First-principles data

Compound  Space group  System  Functional  Remark  Result  measured
Al1 As1 Cs1 H1  P3m1, #156  -  DFT-HSE06  -  electron effective mass 0.20 m0  -
barium titanium selenide (BaTiSe₃)  P3m1, #156  -  GW (G₀W₀@PBE)  -  calculated VBM–CBM gap 1.18 eV  BaTiSe3 (P31c): band gap = 0.2 eV (lowest absorption edge in polarised infrared transmission)
indium germanide (InGe₂)  I4/mmm, #139  -  MACE-MPA-0 (machine-learned potential)  doubtful: it relaxed to a cell whose proportions differ from the given one's by over 8%  formation enthalpy 0.21 eV atom⁻¹  -
Cd1 Ge1 I1 La1  R3̄m, #166  constrained to the LaZnGeI lattice  rev-vdW-DF2  -  calculated E_g (direct) 0.742 eV  -
Ba1 Nb1 O8 Sb2  P3̄m1, #164  -  MACE-MPA-0 (machine-learned potential)  without LO-TO splitting  ω_max(Γ) 786 1/cm  -
In2SnS4  Cmcm  -  DFT-HSE06  -  calculated VBM–CBM gap 0.66 eV  -
platinum vanadium sulfide (PtV₂S₆)  C2/m, #12  pressure: 6 GPa  rVV10  -  density of states N(E) averaged over approximately E_F ± 0.2 eV 0.199 states/eV per atom  -
Cr-Co compound CrCo₇  P4/mmm, #123  (001) in-plane biaxial strain of -1.5%  TASK  -  total magnetic moment per atom 1.86 Bohr magnetons per atom  -
Co-Pt-Ni-Al compound Co₂Pt₂Ni₃Al₇  P4/mmm, #123  (001) in-plane biaxial strain of +2%  DFT-HSE06  doubtful: the cells may be in different spin or electronic states, so their differences needn't come from the stated change  density of states N(E) averaged over approximately E_F ± 0.4 eV 0.270 states/eV per atom; E(ε) − E(0) -43.06 meV per atom; mean in-plane stress σ_∥ (positive = tensile) -1.151 GPa  -
alpha-quartz GeO₂  -  -3% uniaxial deformation along [0001], cell otherwise fixed  rigid-ion Morse (force field)  -  E(ε) − E(0) 1.869 meV per atom; uniaxial stress σ (positive in tension) -1.207 GPa  -
BaFeCoO6  P312  at 1.5 GPa  DFT-HSE06  -  C44 37.91 GPa; largest single-site spin moment (m_max) 2.622 μ_B; Poisson's ratio (Hill) 0.324; polycrystalline longitudinal elastic wave velocity v_l 5.900 km/s; transverse acoustic velocity v_T in polycrystalline form 3.014 km/s; θ_D from elastic constants 427.1 K  -
chlorothiazide (C₇H₆ClN₃O₄S₂)  P1, #1  +1.5% (001) biaxial strain, out-of-plane dimension fixed  DFT (LDA)  -  calculated VBM–CBM gap 3.44 eV  -